Calculated properties

We ran GGA-PBEsol on sphalerite ZnSe (biaxial ε_∥ = -2.4%, (001) plane) and found that its volume is 21.9 Å³ per atom. As measured, unstrained ZnSe (F-43m) has a volume of 22.55 Å³/atom (diffraction).